Compound	Symmetry	System	Method	Remark	net spin moment [Bohr magnetons per atom]	experiment
CeAg3Sb2	P-3m1	-	WC	-	0.16	-
MnPd2Pt9	P4/mmm	lattice parameters set to MnCo2Pt9 values	HSE03	doubtful	0.72	-
Co4MnPt	P2/m	+1.5% [100] uniaxial strain	DFT (PBEsol)	-	1.65	-
VMnFeMg	F-43m	-	DFT-LDA	doubtful	0.76	-
Co4FeSn	C2/m	-	DFT (PBEsol)	-	1.25	-
As4Nb3Te4V	C2	under 2 GPa	r2SCAN meta-GGA	-	0.17	-
Co2Ni8Rh	C2/m	-	r2SCAN meta-GGA	-	0.94	-
AlO3Ti	R3m	-	r2SCAN meta-GGA	-	0.20	-
C2CuN2Se2	C2/m	at 1 GPa	DFT-LDA	doubtful	0.00	-
stannite copper manganese tin sulfide	I-42m	+0.5% [001] uniaxial strain	DFT-LDA	-	0.60	unstrained Cu2MnSnS4 (I-42m): saturation moment per atom 0.5875 μB (in a saturating field, 1.4 K, vibrating-sample magnetometry)
F3NiTl	Pm-3m	lattice parameters set to TlPdF3 values	HSE06 hybrid DFT	-	0.40	unstrained F3NiTl (6H, P63/mmc): saturation moment per atom 0.084 μB (77 K)
Al2FeIr2MnSc2	P-4m2	-	SCAN+rVV10	-	0.43	-
Ni3In	P63/mmc	-1.6% uniaxial strain along [0001]	DFT (PBEsol)	-	0.12	-
FePdSe4	C2/m	magnetic configuration: parallel	DFT-LDA	-	0.20	-
GeMn3	P6_3/mmc	under 8 GPa	DFT-LDA	-	0.86	GeMn3 (D0_22, I4/mmm) at ambient pressure: saturation moment per atom 0.23 μB (298 K, composition Mn3.4Ge)
cubic SrVO3	Pm-3m	+6.75% shear strain between [110] and [001]	vdW-DF2	-	0.16	-
CrNaTe2	P-3m1	-	DFT-LDA	-	0.75	saturation moment per atom 0.65 μB (single crystal, in a saturating field, 2 K, SQUID magnetometry)
Co3Cu5	P4/mmm	-	PBEsol+SOC	-	0.59	-
AlFe4	I4/m	-	DFT-LDA	-	1.47	-
Rb2AgHoF6	P4/mmm	-	HSE06 hybrid DFT	-	0.40	-
SrCu3O4	P4/mmm	-	MS1	doubtful	0.17	-
Ca2IrAlO6	C2/m	-	DFT (PBEsol)	-	0.08	-
CrO6Sr2Ta	P4/mbm	ferromagnetic	WC	-	0.30	-
InPd6V	P4/mmm	under 10 GPa	HSE06 hybrid DFT	-	0.12	-